DFT results

hybrid DFT (HSE06) run on BaSn2Te3 (barium tin telluride) (C2/c, #15) finished: calculated electronic band gap = 1.36 eV
hybrid DFT (HSE06) run on RuSi (ruthenium silicide) (Pnma, #62), cell parameters taken from NiSi finished: calculated electronic band gap = 0.00 eV; vs expt.: unstrained RuSi (P213): band gap = 0.31 eV (activated resistivity)
DFT (r2SCAN) run on Sn3TeSeI2 (Cm, #8) finished: calculated electronic band gap = 0.91 eV
hybrid DFT (HSE06) run on Ti2MoRu9 (P-3m1) finished: calculated electronic band gap = 0.00 eV
OFR2 run on SnGe4Si (Imm2), at 3 GPa finished: calculated electronic band gap = 0.20 eV
DFT-LDA run on Y2Ag2ZnHgGa4 (C222, #21) finished: calculated electronic band gap = 0.00 eV
HSEsol run on Zr2Zn2GaGe (zirconium zinc gallium germanide) (P-6m2, #187) finished: calculated electronic band gap = 0.00 eV
mBJ run on InAl3P3As (Pmm2, #25), cell parameters taken from GaAl3P3As finished: calculated electronic band gap = 2.02 eV
HISS run on CdMgSSe (P3m1) finished: calculated electronic band gap = 2.72 eV
DD-PBE0 run on Ca2ZnF6 (calcium zinc fluoride) (P-3m1, #164) finished: calculated electronic band gap = 10.63 eV
DFT (r2SCAN) run on PdAlTe4 (palladium aluminum telluride) (C2/m, #12), ε_biax = -0.8% in the (001) plane finished: calculated electronic band gap = 0.00 eV
DFT (PBEsol) run on Pd3In (R-3m) finished: calculated electronic band gap = 0.00 eV
DFT (r2SCAN) run on intermetallic LaLiAuAg (R3m, #160) finished: calculated electronic band gap = 0.00 eV
hybrid DFT (HSE06) run on CdGa4P4Se (R3m, #160), under +1.8% shear between [1-100] and [11-20] finished: calculated electronic band gap = 2.03 eV
LDA (VWN) run on PbO (Pnma), at 3 GPa finished: calculated electronic band gap = 1.53 eV; vs expt.: PbO (litharge (α, tetragonal), P4/nmm) at ambient pressure: band gap = 1.9 eV
hybrid DFT (HSE06) run on B5N2P2As (Cm, #8) finished: calculated electronic band gap = 0.86 eV
HSE06@PBE run on Na2TeBr6 (Fm-3m, #225) finished: calculated electronic band gap = 2.43 eV
DFT (r2SCAN) run on AlNbO4 (F-43m), at 4 GPa finished: calculated electronic band gap = 5.64 eV
r2SCAN0 run on Li2YAlSe2S2 (C2) finished: calculated electronic band gap = 4.73 eV
B3LYP run on MgCN2 (P63/mmc), -3.6% uniaxial strain along [1-100] finished: calculated electronic band gap = 5.18 eV
hybrid DFT (HSE06) run on RbScGeBr3Cl3 (P1, #1) finished: calculated electronic band gap = 4.09 eV
MS-B86bl run on In3Ga2P4Sb (Cm, #8), under +2.25% shear between [100] and [010] finished: calculated electronic band gap = 0.66 eV
hybrid DFT (HSE06) run on NaHSe (R-3m, #166) finished: calculated electronic band gap = 3.55 eV
AM05 run on CaZn4Se4Te (Imm2, #44), under +4.5% shear between [100] and [010] finished: calculated electronic band gap = 1.01 eV
r2SCAN+SOC run on intermetallic WIrTiAl (F-43m, #216), cell parameters taken from NbIrTiAl finished: calculated electronic band gap = 0.00 eV
DFT (r2SCAN) run on Hf2Pt2GaSb (I-42d) finished: calculated electronic band gap = 1.11 eV
DFT (r2SCAN) run on MoN (molybdenum nitride) (P63/mmc, #194), uniaxial strain ∥ [0001]: +1% finished: calculated electronic band gap = 0.00 eV; vs expt.: unstrained MoN (hexagonal, ordered, P63mc): band gap = 0 eV (a metal, no gap)
hybrid DFT (HSE06) run on Pb6ZnSTe6 (R3m, #160) (remark: doubtful: the cells may differ in a second way, such as a distortion that only some of them made, so their differences needn't come from the stated change) finished: calculated electronic band gap = 0.73 eV
DFT (r2SCAN) run on Ag4TiTeS3 (Cm) finished: calculated electronic band gap = 1.39 eV
HISS run on Al3N2P (I-4m2, #119) finished: calculated electronic band gap = 1.43 eV
hybrid DFT (HSE06) run on MgSnP2O8 (C2/m), -1% biaxial strain in the (100) plane finished: calculated electronic band gap = 4.98 eV
hybrid DFT (HSE06) run on AlBAs2 (R3m, #160), at a pressure of 10 GPa finished: calculated electronic band gap = 0.89 eV